Crystal; Symmetry; Case; lab value; Functional; Calculated smallest direct gap [eV]
HfGeO₄; P4̄m2; -; -; DFT-r2SCAN; 1.698
NbNaO₃; R3m; -; NbNaO3 (Pbcm): smallest direct gap = 4.45 eV (295 K, spectroscopic ellipsometry); revPBE; 3.276
AuHO; Aem2; -; -; DFT-HSE06; 1.467
ZnF₂; Pbcn; -; ZnF2 (P42/mnm): band gap = 7.0 eV; HSE06@PBE; 6.185
wurtzite ZnTe; P63mc; -; ZnTe (P63mc): band gap = 2.3 eV (nanostructure, micro-photoluminescence of single nanowires at room temperature); rev-vdW-DF2; 1.222
TiBaO₃; Pm3̄m; on the lattice of SrTiO3; unstrained TiBaO3 (Pm-3m): band gap = 3.41 eV (thermal gap from high-temperature equilibrium conductivity (above 600 C), conductivity minimum vs PO2); GW (G₀W₀@LDA); 3.348
YGaN₂; P3m1; -; -; DFT-HSE06; 2.162
InScLaN₃; Imm2; on the lattice of YScInN3; -; revTPSS; 0.653
Mo₂SSe₃; P3̄m1; +1.6% biaxial strain in the (0001) plane, other dimensions held; -; HSE06@PBE; 1.721
SrCaTi2O6; P4/mmm; -; -; DFT-PBEsol; 2.042
Al₃As₂Sb; P3m1; -; -; PBEsol+D3(BJ); 0.649
TiMg₂GeO₆; R3; -; -; HSEsol; 4.788